Formula & Space group & experiment & Method & Remark & Result \\
\hline
Sb2Te3 & #12 & Sb2Te3 (R-3m): Debye temperature = 160 K & r²SCAN+rVV10 & - & max. phonon frequency 174 cm^-1; highest LO phonon frequency at Γ 173 cm^-1; average phonon wavenumber 92 cm^-1; equivalent Debye temperature for the first phonon frequency moment 176 K; widest gap in the phonon density of states 0 cm^-1; zero-point energy 17.0 meV per atom \\
ordered AlAs0.5P0.5 & #115 & - & r2SCAN & - & max. phonon frequency 462 cm^-1; highest LO phonon frequency at Γ 462 cm^-1; average phonon wavenumber 273 cm^-1; equivalent Debye temperature for the first phonon frequency moment 524 K; widest gap in the phonon density of states 48 cm^-1; zero-point energy 50.8 meV per atom \\
Zn2SnSiN4 & #82 & - & r2SCAN & - & max. phonon frequency 882 cm^-1; highest LO phonon frequency at Γ 882 cm^-1; average phonon wavenumber 428 cm^-1; equivalent Debye temperature for the first phonon frequency moment 820 K; widest gap in the phonon density of states 95 cm^-1; zero-point energy 79.5 meV per atom \\
LiBaB3S6 & #9 & - & r2SCAN & - & max. phonon frequency 957 cm^-1; highest LO phonon frequency at Γ 957 cm^-1; average phonon wavenumber 349 cm^-1; equivalent Debye temperature for the first phonon frequency moment 669 K; widest gap in the phonon density of states 323 cm^-1; zero-point energy 64.9 meV per atom \\
Tb-Ni-Ga compound TbNiGa2 & #63 & - & r2SCAN & - & max. phonon frequency 246 cm^-1; average phonon wavenumber 148 cm^-1; equivalent Debye temperature for the first phonon frequency moment 284 K; widest gap in the phonon density of states 0 cm^-1; zero-point energy 27.5 meV per atom; specific isochoric heat capacity cv at T = 298 K 0.266 J/(g K) \\
MnPtTeO6 & #163 & - & r²SCAN+U & - & max. phonon frequency 676 cm^-1; average phonon wavenumber 390 cm^-1; equivalent Debye temperature for the first phonon frequency moment 748 K; widest gap in the phonon density of states 120 cm^-1; zero-point energy 72.5 meV per atom; specific isochoric heat capacity cv at T = 298 K 0.346 J/(g K) \\
ordered CsBr0.8Cl0.2 & #71 & - & r²SCAN+rVV10 & - & max. phonon frequency 135 cm^-1; highest LO phonon frequency at Γ 135 cm^-1; average phonon wavenumber 65 cm^-1; equivalent Debye temperature for the first phonon frequency moment 125 K; widest gap in the phonon density of states 0 cm^-1; zero-point energy 12.2 meV per atom \\
barium cobalt sulfide (BaCo2S3) & #63 & - & r2SCAN & has imaginary modes; may be too low, without LO-TO splitting & max. phonon frequency 378 cm^-1 \\
Ba3ZnPtO6 & R-3c & - & r2SCAN & - & max. phonon frequency 609 cm^-1; highest LO phonon frequency at Γ 609 cm^-1; average phonon wavenumber 264 cm^-1; equivalent Debye temperature for the first phonon frequency moment 506 K; widest gap in the phonon density of states 44 cm^-1; zero-point energy 49.1 meV per atom \\
BaLaZnNbO6 & #1 & - & r2SCAN & - & max. phonon frequency 754 cm^-1; highest LO phonon frequency at Γ 754 cm^-1; average phonon wavenumber 293 cm^-1; equivalent Debye temperature for the first phonon frequency moment 561 K; widest gap in the phonon density of states 74 cm^-1; zero-point energy 54.4 meV per atom \\
lead holmium sulfide (PbHo2S4) & #62 & - & r2SCAN & - & max. phonon frequency 340 cm^-1; highest LO phonon frequency at Γ 340 cm^-1; average phonon wavenumber 163 cm^-1; equivalent Debye temperature for the first phonon frequency moment 312 K; widest gap in the phonon density of states 0 cm^-1; zero-point energy 30.2 meV per atom \\
CuSeO4 & P-1 & - & r2SCAN & - & max. phonon frequency 914 cm^-1; highest LO phonon frequency at Γ 908 cm^-1; average phonon wavenumber 394 cm^-1; equivalent Debye temperature for the first phonon frequency moment 756 K; widest gap in the phonon density of states 258 cm^-1; zero-point energy 73.3 meV per atom \\
kiddcreekite (Cu6SnWS8) & - & - & r2SCAN & - & max. phonon frequency 439 cm^-1; average phonon wavenumber 205 cm^-1; equivalent Debye temperature for the first phonon frequency moment 394 K; widest gap in the phonon density of states 59 cm^-1; zero-point energy 38.2 meV per atom; specific isochoric heat capacity cv at T = 298 K 0.384 J/(g K) \\
Sc(TeO3)F & #52 & - & r2SCAN & - & max. phonon frequency 851 cm^-1; highest LO phonon frequency at Γ 839 cm^-1; average phonon wavenumber 333 cm^-1; equivalent Debye temperature for the first phonon frequency moment 639 K; widest gap in the phonon density of states 25 cm^-1; zero-point energy 61.9 meV per atom \\
Ag2FeSnS4 & I-42m & - & r2SCAN & - & max. phonon frequency 343 cm^-1; highest LO phonon frequency at Γ 335 cm^-1; average phonon wavenumber 177 cm^-1; equivalent Debye temperature for the first phonon frequency moment 340 K; widest gap in the phonon density of states 29 cm^-1; zero-point energy 33.0 meV per atom \\
CaSnTeO6 & #149 & - & r2SCAN & - & max. phonon frequency 719 cm^-1; highest LO phonon frequency at Γ 719 cm^-1; average phonon wavenumber 386 cm^-1; equivalent Debye temperature for the first phonon frequency moment 740 K; widest gap in the phonon density of states 70 cm^-1; zero-point energy 71.8 meV per atom \\
Hg3AsSe4Br & P63mc & - & r²SCAN+rVV10 & - & max. phonon frequency 275 cm^-1; average phonon wavenumber 113 cm^-1; equivalent Debye temperature for the first phonon frequency moment 217 K; widest gap in the phonon density of states 37 cm^-1; zero-point energy 21.0 meV per atom; specific isochoric heat capacity cv at T = 298 K 0.202 J/(g K) \\
calcium gallium nitride (Ca6GaN5) & #193 & - & r2SCAN & - & max. phonon frequency 729 cm^-1; highest LO phonon frequency at Γ 716 cm^-1; average phonon wavenumber 288 cm^-1; equivalent Debye temperature for the first phonon frequency moment 553 K; widest gap in the phonon density of states 112 cm^-1; zero-point energy 53.6 meV per atom \\
rubidium lithium vanadium sulfide (Rb2LiVS4) & #70 & - & r²SCAN+rVV10 & - & max. phonon frequency 533 cm^-1; average phonon wavenumber 211 cm^-1; equivalent Debye temperature for the first phonon frequency moment 406 K; widest gap in the phonon density of states 73 cm^-1; zero-point energy 39.3 meV per atom; specific isochoric heat capacity cv at T = 298 K 0.496 J/(g K) \\
barium molybdenum oxide (BaMoO4) & #141 & BaMoO4 (I41/a): Debye temperature = 295 K (calorimetric, relaxation calorimetry at very low temperatures) & r2SCAN & - & max. phonon frequency 928 cm^-1; highest LO phonon frequency at Γ 926 cm^-1; average phonon wavenumber 338 cm^-1; equivalent Debye temperature for the first phonon frequency moment 648 K; widest gap in the phonon density of states 417 cm^-1; zero-point energy 62.9 meV per atom \\
lithium tantalum niobium oxide (Li8TaNb7O24) & #146 & - & r2SCAN & - & max. phonon frequency 893 cm^-1; average phonon wavenumber 375 cm^-1; equivalent Debye temperature for the first phonon frequency moment 719 K; widest gap in the phonon density of states 149 cm^-1; zero-point energy 69.7 meV per atom; specific isochoric heat capacity cv at T = 298 K 0.593 J/(g K) \\
Co(NH3)2Cl2 & #12 & - & r²SCAN+U+rVV10 & - & max. phonon frequency 3527 cm^-1; highest LO phonon frequency at Γ 3527 cm^-1; average phonon wavenumber 1075 cm^-1; equivalent Debye temperature for the first phonon frequency moment 2062 K; widest gap in the phonon density of states 1692 cm^-1; zero-point energy 199.9 meV per atom \\
ZnSeO3 & P21/c & - & r2SCAN & - & max. phonon frequency 859 cm^-1; highest LO phonon frequency at Γ 859 cm^-1; average phonon wavenumber 348 cm^-1; equivalent Debye temperature for the first phonon frequency moment 667 K; widest gap in the phonon density of states 80 cm^-1; zero-point energy 64.7 meV per atom \\
RbUO2(NO3)3 & R-3c & - & r2SCAN & - & max. phonon frequency 1581 cm^-1; highest LO phonon frequency at Γ 1581 cm^-1; average phonon wavenumber 505 cm^-1; equivalent Debye temperature for the first phonon frequency moment 969 K; widest gap in the phonon density of states 435 cm^-1; zero-point energy 93.9 meV per atom \\